First-principles data

Calculations on ScLuB4 [Pmmm, #47] with GGA-PBEsol yield an average volume per atom of 10.4 Å³ per atom.

Calculations on PbSn2Ta9 [C2/m, #12] (-3.6% biaxial strain in the (100) plane) with GGA-PBEsol yield an average volume per atom of 18.2 Å³ per atom.

With GGA-PBEsol, we obtain for InGa3As4 [I-42m] (at 3 GPa) an average volume per atom of 23.0 Å³ per atom.

With rVV10, we obtain for SrPbCl2I2 [P-1] an average volume per atom of 36.2 Å³ per atom.

Calculations on VTe2 [P63mc, #186] with HSE06+D3(BJ) (remark: doubtful) yield an average volume per atom of 24.1 Å³ per atom. When VTe2 (C2/m) is measured, the volume is 24.47 Å³/atom (diffraction).

Calculations on Sc2InAlN4 [Cmmm] (-2% biaxial strain in the (100) plane) with LDA yield an average volume per atom of 10.3 Å³ per atom.

With LDA, we obtain for 3R-WS2 [R3m] an average volume per atom of 16.9 Å³ per atom. In experiments on it, the volume is 17.74 Å³/atom (diffraction).

Calculations on PbSi4C5 [P3m1, #156] with GGA-PBEsol yield an average volume per atom of 11.7 Å³ per atom.

With LAK, we obtain for AlB3P2As2 [Cmm2, #35] an average volume per atom of 15.2 Å³ per atom.

Calculations on SnNb3S7Se [P3m1, #156] with BEEF-vdW yield an average volume per atom of 22.4 Å³ per atom.

Calculations on FrOsF6 [R-3] with r2SCAN+rVV10 yield an average volume per atom of 17.6 Å³ per atom.

Calculations on alpha-nitrogen (N) (at 4.5 GPa) with rVV10 yield an average volume per atom of 14.3 Å³ per atom.